DFT (PBEsol) predicts that FrBrCl in C2/m, monoclinic (under an applied pressure of 2 GPa) (remark: without LO-TO splitting) has a maximum zone-center phonon frequency (no LO-TO splitting) of 256 cm-1. SevenNet-l3i5 (machine-learned potential) predicts that LaAlF6 in R-3, rhombohedral has a stiffness matrix element C44 of 15.46 GPa, a Poisson's ratio (Hill) of 0.068, a speed of sound (longitudinal, polycrystalline) of 2.885 km s⁻¹, a transverse acoustic velocity vT in polycrystalline form of 1.964 km s⁻¹ and an elastic Debye temperature θD of 248.1 K. SOGGA predicts that chalcopyrite magnesium silicon nitride in I-42d, tetragonal (remark: without LO-TO splitting) has a maximum zone-center phonon frequency (no LO-TO splitting) of 870 cm-1. In experiments on MgSiN2 (wurtzite-derived orthorhombic, Pna21), the highest zone-centre phonon is 1026 cm⁻¹ (powder, Raman). HSE06 hybrid DFT predicts that Si2CN4 in Aea2, orthorhombic (-2.4% axial strain in the [100] direction) has a calculated band-gap energy of 5.80 eV.